Simulation summary

Sr2Cu2Zn (Immm) was studied in rSCAN (remark: doubtful: it includes the strain energy of another functional's geometry), where its heat of formation equals -0.09 eV per atom.
Pb3Sn3S4Se2 (P3m1) was studied in r²SCAN, where its frequency of the lowest Γ-point optical mode (negative values denote imaginary frequencies) equals -51.71 cm^-1.
Within GGA-PBEsol, strontium yttrium oxide (SrY2O4) (Cmcm) is found to have an incompressibility of 127 GPa.
Cd4SnGeO8 (C2/m) (+1.5% biaxial strain in the (010) plane, other dimensions held) was studied in r2SCAN+D3(BJ), where its calculated energy gap equals 0.76 eV.
Within HSE, Ca2SrBr6 (P-62m) is found to have a volume of 28.7 Å^3/atom.
Within r²SCAN, BaAl3Si (I4mm) (remark: doubtful: two programs disagree under PBEsol) is found to have an avg. NN distance rNN of 2.807 Å.
Within PET-OMat-S (machine-learned potential), rubidium hexafluorobromate(V) (RbBrF6) (R-3m) (+1.5% biaxial strain in the (10-10) plane) is found to have a volume of 18.2 Å^3/atom.
Within v2-sregTM, RuIn3 (P42/mnm) is found to have a calculated lowest direct bandgap of 0.639 eV.
Ba3SrC8 (C2) (+1.8% shear strain between [100] and [010]) was studied in r²SCAN, where its frequency of the lowest Γ-point optical mode (negative values denote imaginary frequencies) equals 46.20 cm^-1.
V5Ga (Cmmm) was studied in r²SCAN, where its volume equals 13.4 Å^3/atom.
Within SevenNet-l3i5+D3(BJ) (machine-learned potential), FeCuC5N6O (I4mm) (-1.2% biaxial strain in the (001) plane) (remark: without LO-TO splitting) is found to have a highest phonon wavenumber at q = 0 (without LO–TO splitting) of 2275 cm^-1.
Zr2TiVN4 (P3m1) was studied in LDA, where its heat of formation equals -1.83 eV per atom.
Ca2GeTe2F2 (P-4m2) was studied in GGA-PBEsol, where its electron effective mass m* equals 1.65 m_0.
Within r²SCAN, CuGeAsTe (R3m) (on the lattice of CuSiAsTe) is found to have a density of states N(E) averaged over approximately EF ± 0.2 eV of 0.249 states/eV per atom and a Fermi velocity averaged over the Fermi surface of 4.613 10⁵ m/s.
Within HISS, VFe4AlSi2 (R-3m) is found to have a calculated lowest direct bandgap of 2.217 eV, a Hill-averaged shear modulus GH of 213.7 GPa, a Young's modulus (Voigt–Reuss–Hill average) of 515.3 GPa, an elastic stiffness constant C11 of 580.2 GPa, an elastic stiffness constant C12 of 152.2 GPa and an elastic stiffness constant C13 of 145.4 GPa.
Fr2BaCl4 (I4/mmm) (on the lattice of Fr2PbCl4) was studied in HISS (remark: without LO-TO splitting), where its highest phonon wavenumber at q = 0 (without LO–TO splitting) equals 305 cm^-1.
LaIr3Cu2 (P6/mmm) was studied in r²SCAN, where its ρ equals 13.99 g/cc, its avg. NN distance rNN equals 2.635 Å, its unit-cell parameter a equals 5.337 Å, its length of lattice vector c equals 4.054 Å and its ⟨dNN⟩ (Ir site, 8-fold coordination) equals 2.607 Å.
Within PET-OMAD-S (machine-learned potential), LaNi2P2 (I4/mmm) is found to have a Hill-averaged shear modulus GH of 67.47 GPa, a Young's modulus (Voigt–Reuss–Hill average) of 170.4 GPa, an elastic stiffness constant C11 of 251.3 GPa, an elastic stiffness constant C12 of 84.38 GPa, an elastic stiffness constant C13 of 83.33 GPa and an elastic stiffness constant C33 of 129.7 GPa.
Ba2Li3Ge (R-3m) was studied in GGA-PBEsol, where its volume equals 27.0 Å^3/atom.
In3AlAs3Bi (R3m) was studied in PET-MAD-S 1.6 (machine-learned potential) (remark: without LO-TO splitting), where its highest phonon wavenumber at q = 0 (without LO–TO splitting) equals 299 cm^-1.
Within rVV10, In2PbGeTe2 (Cm) is found to have a highest zone-center phonon frequency of the computed cell of 204.3 cm^-1 and a mixing energy relative to InGeTe and InPbTe in the R-3m structure of 0.696 meV atom⁻¹.
When unstrained CdO (Fm-3m) is measured, the volume is 12.94 Å³/atom (diffraction). rocksalt cadmium(II) oxide (+1.2% biaxial strain in the (001) plane) was studied in r²SCAN, where its volume equals 13.2 Å^3/atom.
Within r²SCAN, hexagonal WC (P-6m2) (+1.6% uniaxial strain along [0001]) (remark: without LO-TO splitting) is found to have a highest phonon wavenumber at q = 0 (without LO–TO splitting) of 604 cm^-1.
When NbTe2 (C2/m) is measured, the volume is 26.20 Å³/atom (diffraction). monoclinic niobium ditelluride was studied in r2SCAN+D3(BJ), where its volume equals 26.4 Å^3/atom.